DFT results

[HSE06+D3(BJ)] octachloronaphthalene [P2₁/c, no. 14]: theoretical direct gap Eg,dir = 2.966 eV
[GLLB-SC] cubic zinc peroxide, +3% uniaxial strain along [111]: theoretical direct gap Eg,dir = 4.310 eV
[HISS+SOC] MgCd₂Te₃ [C2, no. 5], +3% shear strain between [100] and [010]: theoretical direct gap Eg,dir = 1.784 eV, hole eff. mass (directional harmonic avg.) = 0.381 m_e
[HSE06] CoAu₃C₆N₆ [P3̄1m, no. 162]: theoretical direct gap Eg,dir = 4.386 eV, hole eff. mass (directional harmonic avg.) = 0.957 m_e
[HSE06] MgHgZn₂TeSe₃ [Cm, no. 8]: theoretical direct gap Eg,dir = 1.744 eV, hole eff. mass (directional harmonic avg.) = 0.303 m_e
[TPSSh] Ge4STe3 [R3m], +0.5% biaxial strain in the (0001) plane: theoretical direct gap Eg,dir = 0.648 eV
[GW (G0W0 from PBE)] ordered GeS₀.₂₅Se₀.₇₅ [Pm, no. 6], -2% uniaxial strain along [010]: theoretical direct gap Eg,dir = 1.181 eV
[PBE0@PBE] α-zinc phosphide [P4₂/nmc, no. 137], +1.2% uniaxial strain along [001]: theoretical direct gap Eg,dir = 1.824 eV; vs observed: unstrained Zn3P2 (P42/nmc): band gap 1.5 eV (300 K, direct)
[HSE06] Hf₄Pt₄InGaSb₂ [I4̄, no. 82]: theoretical direct gap Eg,dir = 1.285 eV, median energy of optical excitations = 4.103 eV
[DD-RSH-CAM] La2ZnPtO6 [P21/c]: theoretical direct gap Eg,dir = 4.292 eV
[PBEsol] ytterbium(II) iodide [Pnma, no. 62], on the lattice of EuI2 (remark: doubtful): theoretical direct gap Eg,dir = 0.701 eV
[r2SCAN50] K₄AuH₃ [Fmmm, no. 69]: theoretical direct gap Eg,dir = 4.724 eV
[HSE06+D3] C₆Cl₂N₂S₄ [P2₁/c, no. 14], +2.4% biaxial strain in the (001) plane: theoretical direct gap Eg,dir = 1.603 eV, hole eff. mass (directional harmonic avg.) = 4.306 m_e
[HSE06] Bi₃GaS₃Te₃ [Pm, no. 6]: theoretical direct gap Eg,dir = 1.232 eV, median energy of optical excitations = 3.535 eV
[rev-vdW-DF2] Bi6Se4S2Te3 [Cm]: theoretical direct gap Eg,dir = 0.696 eV
[HSE12] Zr₂₇O₄₉ [P3m1, no. 156], +1.6% biaxial strain in the (11-20) plane: theoretical direct gap Eg,dir = 0.854 eV
[r2SCAN] Cu₂HgSiS₂TeSe [P1, no. 1], -4.5% biaxial strain in the (001) plane, other dimensions held: theoretical direct gap Eg,dir = 0.814 eV
[r2SCAN] gamma-TaNO, +2.25% shear strain between [100] and [010]: theoretical direct gap Eg,dir = 2.844 eV; vs observed: unstrained TaNO (C2/m): smallest direct gap 2.59 eV (powder, optical)
[GW (G0W0 from HSE06)] 1T-hafnium diselenide, +2.25% shear strain between [11-20] and [1-100]: theoretical direct gap Eg,dir = 2.435 eV; vs observed: unstrained HfSe2 (1T, P-3m1): smallest direct gap 2.02 eV (reflectivity)
[HSE06] Sc₂GeO₄ [Fd3̄m, no. 227]: theoretical direct gap Eg,dir = 3.563 eV, hole eff. mass (directional harmonic avg.) = 1.195 m_e
[HSE06@PBE] CuPt-ordered GaP₀.₅As₀.₅ [R3m, no. 160], at 2 GPa: theoretical direct gap Eg,dir = 1.929 eV; vs observed: GaP0.5As0.5 (alloy, F-43m): smallest direct gap 2.04 eV (polycrystal, 1e+17 carriers per cm³, 300 K, electroreflectance)
[HSE06] MgCd₃Se₂Te₂ [Cmm2, no. 35]: theoretical direct gap Eg,dir = 1.738 eV, median energy of optical excitations = 5.566 eV
[r2SCAN+D3(BJ)] C₁₀H₄Cl₂N₂S [P1̄, no. 2]: theoretical direct gap Eg,dir = 1.641 eV
[ωB97X] NiZnC₄N₄ [P4₂/mcm, no. 132], at 9 GPa: theoretical direct gap Eg,dir = 9.881 eV
[HSE06] PbZn₄Se₅ [I4̄m2, no. 119]: theoretical direct gap Eg,dir = 2.006 eV
[HSE06] Cs₂TlAlCl₆ [Fm3̄m, no. 225], +1.5% biaxial strain in the (111) plane: theoretical direct gap Eg,dir = 5.250 eV, hole eff. mass (directional harmonic avg.) = 1.244 m_e, total energy per atom referenced to zero strain = 0.874 meV/atom, direction-averaged in-plane stress σip (positive for tension) = 0.342 GPa
[r2SCAN0] scheelite-type yttrium orthovanadate, at 1.5 GPa: theoretical direct gap Eg,dir = 5.552 eV; vs observed: YVO4 (I41/amd) at ambient pressure: band gap 3.7 eV (phosphor host, Eu activated)
[evGW0@PBEsol] Pb5ZnSe6 [C2/m]: theoretical direct gap Eg,dir = 0.900 eV
[HISS] carbon dioxide phase III, at 1 GPa: theoretical direct gap Eg,dir = 10.02 eV, hole eff. mass (directional harmonic avg.) = 2.503 m_e
[HSE06+D3] Zn₂In₂S₅ [R3m, no. 160], -2.25% biaxial strain in the (11-20) plane: theoretical direct gap Eg,dir = 1.224 eV, total energy per atom referenced to zero strain = 6.687 meV/atom, direction-averaged in-plane stress σip (positive for tension) = -2.270 GPa; vs observed: unstrained Zn2In2S5 (IIIa, R3m): band gap 2.7 eV (300 K, direct, E perpendicular to c, absorption)
[PBEsol] cesium tellurate [I4/mmm, no. 139]: theoretical direct gap Eg,dir = 1.702 eV
[TASK] Mg4WTe3O16 [C2], -3% biaxial strain in the (001) plane: theoretical direct gap Eg,dir = 3.843 eV